{"compound": "tetragonal LaAlTe₃", "space_group": "I4̄m2", "method": "LDA", "remark": "doubtful: it includes the strain energy of another functional's geometry", "formation energy from the elements [eV per atom]": -0.8}
{"compound": "monoclinic HfSiO₄", "space_group": "P2₁/m", "observed": "HfSiO4 (hafnon (zircon structure), I41/amd): formation enthalpy -2050.6 kJ/mol (298 K, drop solution calorimetry)", "method": "MACE-MPA-0 (machine-learned potential)", "formation energy from the elements [eV per atom]": -3.2}
{"compound": "Nb2WMoS8", "space_group": "P3m1", "method": "PBE+D3(BJ)", "formation energy from the elements [eV per atom]": -1.1}
{"compound": "monoclinic SnGeBi₄Se₈", "space_group": "Cm", "system": "isolated sheet, 1-layer-thick film", "method": "PBE+D3(BJ)", "formation energy from the elements [eV per atom]": -0.3}
{"compound": "cubic InWO₃", "space_group": "Pm3̄m", "method": "r2SCAN", "formation energy from the elements [eV per atom]": -1.7}
{"compound": "orthorhombic MgIn₂Sn", "space_group": "Cmmm", "method": "r2SCAN", "formation energy from the elements [eV per atom]": 0.0}
{"compound": "Rb4MoS4", "space_group": "P-43m", "method": "PET-OMat-S (machine-learned potential)", "formation energy from the elements [eV per atom]": -0.9}
{"compound": "rhombohedral Cs₂HF", "space_group": "R3̄m", "method": "SevenNet-0+D3(BJ) (machine-learned potential)", "formation energy from the elements [eV per atom]": -1.5}
{"compound": "monoclinic Au₃Ag₄In₅", "space_group": "Cm", "method": "SCAN", "remark": "doubtful: it includes the strain energy of another functional's geometry", "formation energy from the elements [eV per atom]": -0.1}
{"compound": "W2MoS5Se", "space_group": "Cm", "method": "PBE+D3(BJ)", "formation energy from the elements [eV per atom]": -0.9}
{"compound": "rock-salt NbC", "space_group": "Fm3̄m", "observed": "formation enthalpy -140.7 kJ/mol (298 K)", "method": "PBE", "formation energy from the elements [eV per atom]": -0.6}
{"compound": "monoclinic Cd₆Te₅Se", "space_group": "Cm", "method": "PBEsol", "formation energy from the elements [eV per atom]": -0.4}
{"compound": "orthorhombic RuIr₃Si₈", "space_group": "Cmmm", "method": "MACE-MPA-0 (machine-learned potential)", "formation energy from the elements [eV per atom]": -0.5}
{"compound": "W3Mo2", "space_group": "C2/m", "method": "PBEsol", "formation energy from the elements [eV per atom]": 0.0}
{"compound": "chalcopyrite ZnSnAs₂", "space_group": "I4̄2d", "observed": "formation enthalpy -58.6 kJ/mol", "method": "PBE", "remark": "doubtful: it includes the strain energy of another functional's geometry", "formation energy from the elements [eV per atom]": -0.2}
{"compound": "monoclinic SnPt₂S₂Se₄", "space_group": "C2", "system": "isolated sheet, 1-layer-thick film", "method": "LDA", "remark": "doubtful: it includes the strain energy of another functional's geometry", "formation energy from the elements [eV per atom]": -0.4}
{"compound": "orthorhombic YThP₄", "space_group": "Pmn2₁", "method": "PBEsol", "formation energy from the elements [eV per atom]": -1.1}
{"compound": "orthorhombic TiPtSiGe", "space_group": "Pmn2₁", "method": "PBE", "formation energy from the elements [eV per atom]": -0.6}
{"compound": "monoclinic ZrMo₃Se₃Te₅", "space_group": "Pm", "system": "isolated sheet, 1-layer-thick film", "method": "PBE+D3(BJ)", "formation energy from the elements [eV per atom]": -0.4}
{"compound": "monoclinic Ba₂GeSe₂TeS", "space_group": "Pm", "method": "PBEsol", "formation energy from the elements [eV per atom]": -1.3}
{"compound": "SnGe", "space_group": "Pmma", "method": "PBEsol", "formation energy from the elements [eV per atom]": 0.1}
{"compound": "orthorhombic NaLiBa₅CaN₂", "space_group": "Amm2", "method": "PBEsol", "formation energy from the elements [eV per atom]": -0.3}
{"compound": "Sn₃PbSe₄", "system": "isolated sheet", "method": "MACE-MPA-0 (machine-learned potential)", "formation energy from the elements [eV per atom]": -0.4}
{"compound": "orthorhombic HfZr₄N₅", "space_group": "Immm", "method": "PET-MAD-S 1.6 (machine-learned potential)", "formation energy from the elements [eV per atom]": -2.0}
{"compound": "monoclinic Cd₃Zn₂S₅", "space_group": "Cm", "method": "PBE", "formation energy from the elements [eV per atom]": -0.7}
{"compound": "tetragonal NiSi₂", "space_group": "I4/mcm", "observed": "NiSi2 (Fm-3m): formation enthalpy -94.2 kJ/mol, or -0.325 eV/atom (298 K)", "method": "PBEsol", "formation energy from the elements [eV per atom]": -0.3}
{"compound": "orthorhombic TiTaMo₂", "space_group": "Imm2", "method": "PBEsol", "formation energy from the elements [eV per atom]": -0.2}
{"compound": "Au2O3", "space_group": "Fdd2", "observed": "formation enthalpy -13 kJ/mol (by differential scanning calorimetry)", "method": "PBE", "remark": "doubtful: it includes the strain energy of another functional's geometry", "formation energy from the elements [eV per atom]": -0.1}
{"compound": "orthorhombic Nb₃WSi₈", "space_group": "Immm", "method": "PBE", "formation energy from the elements [eV per atom]": -0.4}
{"compound": "orthorhombic Ta₂O₅", "space_group": "Pbam", "observed": "Ta2O5 (phase not stated): formation enthalpy -2100 kJ/mol (298 K)", "method": "WC", "remark": "doubtful: it includes the strain energy of another functional's geometry", "formation energy from the elements [eV per atom]": -2.8}
{"compound": "rhombohedral ScInN₂", "space_group": "R3̄m", "method": "PBEsol", "formation energy from the elements [eV per atom]": -1.0}
{"compound": "rhombohedral WS₂", "system": "isolated sheet, 1-layer-thick film", "method": "r2SCAN+rVV10", "remark": "doubtful: it includes the strain energy of another functional's geometry", "formation energy from the elements [eV per atom]": -0.9}